Simulation summary

## HfZrO4 (Cmmm)
GW (G₀W₀@PBE) results
calculated smallest direct gap: 5.146 eV

## trigonal MoSiC2 (P3m1), P3m1 site ordering, fraction of unlike pairs = 38%
r2SCAN results
density of states within about 0.4 eV of the Fermi level: 0.395 states/eV per atom

## tetragonal HfNbTi2O8 (P-4m2)
LDA results
largest spin moment on one atom: 0.267 μB

## cinnabar-type HgTe, +0.75% biaxial strain parallel to (0001)
PBEsol results
remark: without LO-TO splitting
highest zone-center phonon frequency: 166 cm-1
measured: HgTe (zinc blende, F-43m): highest zone-centre phonon 116 cm⁻¹ (film, 1.5 K, resonant Raman scattering)

## trigonal PbMg2Se3 (P-3m1)
PET-MAD-S 1.6 (machine-learned potential) results
elastic constant C44: 39.05 GPa
Poisson's ratio (Hill average): 0.250
longitudinal speed of sound in a polycrystal: 4.251 km/s
transverse speed of sound in a polycrystal: 2.453 km/s
elastic Debye temperature: 283.4 K

## tetragonal AlAgTe2 (P-42_1m)
PBE results
formation energy: -0.17 eV/atom

## monoclinic MgGeTe3 (Pm)
PBE0 results
remark: doubtful: the step to a band edge, which was taken from another method's bands, may not hold here
calculated band gap: 1.41 eV

## BiScO3 (R3m)
AM05 results
calculated smallest direct gap: 3.383 eV

## Sr2PdO3 (Immm), +1.2% biaxial strain in the (001) plane
PBE results
volume: 15.8 Å³/atom
measured: unstrained Sr2PdO3 (Immm): volume 15.05 Å³/atom (diffraction)

## monoclinic BaSn3O4 (Cm)
HSE03 results
calculated smallest direct gap: 1.233 eV

## hexagonal CaZrAg2Pb2 (P-62m), under an applied pressure of 4 GPa
PBE results
calculated band gap: 0.00 eV

## AsSbSeTe2 (P21/m)
PBE+D3(BJ) results
mean distance from the As site to its 6 nearest neighbours: 2.833 Å